Simulation summary

Crystal	Space group	System	observed	Functional	Remark	Result
AuReO4	I41/a	-	-	GGA-PBEsol	-	volume 13.6 Å³ per atom
barium titanium tin oxide Ba2TiSnO6	Fm-3m	-	-	GGA-PBEsol	-	volume 13.4 Å³ per atom
strontium calcium fluoride Sr2CaF6	Immm	-	-	GGA-PBEsol	-	shear modulus (Hill average) 35.49 GPa; Young's modulus (Hill average) 92.26 GPa
CuPt7 intermetallic	Fm-3m	-	volume 14.77 Å³/atom (diffraction)	GGA-PBEsol	-	volume 14.6 Å³ per atom
hafnium vanadium titanium oxide HfVTiO6	P3m1	at a pressure of 10 GPa	-	r2SCAN+rVV10	-	net magnetic moment 0.11 μB per atom
WTeO6	P2_1	-	-	PET-OMat-S (machine-learned potential)	-	shear modulus (Hill average) 105.0 GPa; Young's modulus (Hill average) 245.3 GPa; Poisson's ratio (Hill average) 0.168; longitudinal speed of sound in a polycrystal 6.505 km/s; transverse speed of sound in a polycrystal 4.109 km/s; elastic Debye temperature 564.0 K
hafnium tungsten oxide HfWO5	I4mm	-	-	revPBE	-	calculated band gap 1.52 eV
hcp Cd	P63/mmc	-1% biaxial strain in the (0001) plane	unstrained Cd (P63/mmc): volume 21.59 Å³/atom (diffraction)	AM05	-	volume 20.4 Å³ per atom
Zr3CN	R-3	-1.6% uniaxial deformation along [0001]	-	r2SCAN+SOC	-	density of states within about 0.2 eV of the Fermi level 0.709 states/eV per atom
indium aluminum oxide InAlO3	R3c	-	-	GGA-PBEsol	-	lattice constant a 5.153 Å; lattice constant c 13.37 Å; density 6.148 g/cm³; mean distance to the nearest neighbour 1.938 Å; shortest distance from O to its first shell of neighbours 1.898 Å; longest distance from O to its first shell of neighbours 2.278 Å
Zr2PtS3Se3	-	free-standing 2D crystal	-	GGA-PBE	doubtful	mean electron effective mass 0.42 electron masses
Co2Ni2GeSi3	Pm	(001) biaxial strain, ε = -3%	-	SevenNet-0 (machine-learned potential)	-	energy relative to the unstrained cell 11.73 meV/atom; mean in-plane stress, positive in tension -5.195 GPa
NbW3Se8	Pmm2	-	-	r2SCAN+rVV10	-	calculated band gap 0.00 eV
magnesium manganese oxide MgMnO3	R-3	-	-	AM05	not the ground state	net magnetic moment 0.60 μB per atom
greenockite (CdS)	-	(0001) biaxial strain, ε = +1%	-	Stillinger-Weber (force field)	-	energy relative to the unstrained cell 2.107 meV/atom; mean in-plane stress, positive in tension 1.340 GPa
Cd3ZnSe4	Pm	-	-	r²SCAN	-	lowest optical phonon at the zone centre (negative if imaginary) 32.89 cm⁻¹
Pb2SSe	R-3m	-	-	GGA-PBEsol	-	density 8.091 g/cm³; mean distance to the nearest neighbour 2.979 Å
TiSi2O6	C222	-0.8% uniaxial strain along [010]	-	r²SCAN	-	energy relative to the unstrained cell 0.221 meV/atom; uniaxial stress, positive in tension -0.670 GPa
cubic CdF2	-	-4.5% strain along [110], no Poisson relaxation	unstrained CdF2 (Fm-3m): band gap 8.0 eV (approximate)	WC	-	calculated band gap 3.07 eV
lead scandium titanium oxide PbSc2TiO6	R32	at a pressure of 3 GPa	-	r²SCAN	-	lattice constant a 5.556 Å; lattice constant c 14.04 Å; density 5.850 g/cm³; mean distance to the nearest neighbour 1.969 Å; shortest distance from O to its first shell of neighbours 1.830 Å; longest distance from O to its first shell of neighbours 2.001 Å
hafnium titanium vanadium nitride HfTiVN3	I4mm	(001) biaxial strain, ε = -1.2%	-	rev-vdW-DF2	-	calculated band gap 0.00 eV
La8N4Te3Se3	Pm	-	-	MACE-MPA-0 (machine-learned potential)	-	lowest optical phonon at the zone centre (negative if imaginary) 22.84 cm⁻¹
molybdenum tungsten oxide MoWO6	P4mm	-	-	GGA-PBE	-	lattice constant a 5.314 Å; density 5.382 g/cm³; mean distance to the nearest neighbour 1.815 Å
antiperovskite Yb3SnO	-	-	-	HSEsol	4f levels left out	calculated band gap 0.00 eV
PbSiBi2	R3m	-	-	LDA	-	density of states within about 0.2 eV of the Fermi level 0.570 states/eV per atom; mean Fermi velocity 7.610 10⁵ m/s
BaSrHfNbO6	P4/nmm	-	-	AM05	-	density of states within about 0.4 eV of the Fermi level 0.226 states/eV per atom
CsCl-type CoSi	Pm-3m	-	-	GGA-PBE	-	density of states within about 0.2 eV of the Fermi level 0.830 states/eV per atom; mean Fermi velocity 2.490 10⁵ m/s; spin polarisation near the Fermi level -57.83 %; largest spin moment on one atom 0.603 μB; energy relative to the P213 structure 203.1 meV/atom
SnSiO4	Pnc2	-	-	GGA-PBEsol	without LO-TO splitting	highest zone-center phonon frequency 803 cm⁻¹
anti-Ruddlesden-Popper Ca4Sb2O	I4/mmm	(001) biaxial strain, ε = +1.6%	-	GGA-PBEsol	-	lowest optical phonon at the zone centre (negative if imaginary) 80.07 cm⁻¹
magnesium tantalum sulfide Mg4Ta2S9	P-3c1	-	-	GGA-PBEsol	without LO-TO splitting	highest zone-center phonon frequency 414 cm⁻¹
SnSi3C4	P-43m	(111) biaxial strain, ε = -0.5%	-	mBJ+SOC	-	mean electron effective mass 0.47 electron masses
wurtzite AlAs	P63mc	-	AlAs (F-43m): Debye temperature 416 K (single crystal)	SCAN	-	elastic Debye temperature 401.8 K